PBE gives LaTiNbO6 (space group #5) a volumetric mass density of 5.16 g/cm³, an energy relative to competing phases of 16 meV/atom and an E_coh of 7.02 eV per atom. PBE gives AgSnF8 (space group #8) an enthalpy of formation of -1.56 eV per atom. r2SCAN gives Na2Pb2Ge2O7 (space group #147) a net spin moment of 0.00 Bohr magnetons per atom. PBE gives rutile stannic oxide (space group #136) an enthalpy of formation of -1.61 eV per atom. When it is measured, the formation enthalpy is -138.8 kcal/mol, or -2.006 eV/atom (rutile). r2SCAN gives TbMn6GaGe5 (space group #187) an enthalpy of formation of -0.29 eV per atom. r2SCAN gives YCo2RhSi2 (space group #74) a V/N of 14.1 Å³/atom. r2SCAN gives EuAuSi (space group #44) a largest atom-resolved magnetic moment of 6.81 Bohr magnetons, a magnetization of 1.29 T, an absolute spin polarisation at the Fermi level of 71 % and an E(lowest non-FM order) − E(FM) of 17 meV per magnetic atom. r2SCAN predicts that HfIr2Sn2Sb (space group R3m) has an enthalpy of formation of -0.60 eV per atom. r2SCAN gives Ca2(CN2)F2 (space group #164) an enthalpy of formation of -2.39 eV per atom. HSE06 gives defect chalcopyrite zinc indium telluride a calculated band gap of 1.71 eV. Experimentally, ZnIn2Te4 (I-4) has a band gap of 1.4 eV (indirect, photoconductivity). PBE predicts that LuTaOs2Si (space group #127) has a V/N of 16.9 Å³/atom. HSE06 predicts that Rb2HgTeO4 (space group #123) has a calculated band gap of 2.31 eV. HSE06 predicts that MgBe2O3 (space group Cmc21) has a calculated minimum direct band gap of 7.24 eV, a volumetric mass density of 3.08 g/cm³ and an energy relative to competing phases of 49 meV/atom. PBE predicts that W3Ir (space group #223) has an enthalpy of formation of -0.02 eV per atom. PBE gives Y2PdSi3 (space group #191) an enthalpy of formation of -0.91 eV per atom. HSE06 gives Y2SnCl2 (space group #164) a calculated band gap of 0.00 eV. r2SCAN gives Ba4Zn3Ga5 (space group #187) a largest atom-resolved magnetic moment of 0.05 Bohr magnetons, a magnetization of 0.02 T, an absolute spin polarisation at the Fermi level of 38 % and an E(lowest non-FM order) − E(FM) of 5 meV per magnetic atom. HSE06 predicts that Cs2ThF6 (space group #164) has an enthalpy of formation of -3.67 eV per atom. DD-r2SCANH gives vanadia (space group #12) a smallest vertical gap relative to the band gap Eg, both from DD-r2SCANH of 0.01 eV. r2SCAN+rVV10 predicts that Cu2WSe4 (space group I-42m) has an enthalpy of formation of -0.37 eV per atom. r2SCAN gives LiCo3S4 (space group #121) a largest atom-resolved magnetic moment of 2.24 Bohr magnetons, an absolute spin polarisation at the Fermi level of 95 % and an E(lowest non-FM order) − E(FM) of -148 meV per magnetic atom. r2SCAN gives SrTiN2 (space group P21/c) an enthalpy of formation of -1.52 eV per atom. r2SCANh predicts that CaGa6N6 (space group #164) has a V/N of 12.1 Å³/atom. HSE06 gives SrMgSi (space group Pnma) a calculated minimum direct band gap of 0.38 eV. r2SCAN+rVV10 gives strontium hydroxide fluoride (space group #1) an enthalpy of formation of -2.82 eV per atom. r2SCAN gives TiFe (space group #194) an enthalpy of formation of -0.14 eV per atom. Measurements on TiFe (Pm-3m) find a formation enthalpy of -45 kJ/mol (298 K, solution calorimetry in liquid Al). r2SCAN gives cubic BaYFe4O7 a net spin moment of 0.00 Bohr magnetons per atom. r2SCAN+U gives Ba2FeO3Br (space group #129) a V/N of 19.1 Å³/atom. r2SCAN+rVV10 predicts that SrThZn4Si4 (space group #123) has a V/N of 18.4 Å³/atom. PBE gives SrPtSi3 (space group #107) an enthalpy of formation of -0.66 eV per atom. r2SCAN predicts that Co2NbSi (space group #225) has a V/N of 12.6 Å³/atom. HSE06 gives YCu3Te3 (space group #148) a calculated band gap of 1.29 eV. Experiment gives YCu3Te3 (trigonal, P-3) a band gap of 0.72 eV (thermal gap from conductivity).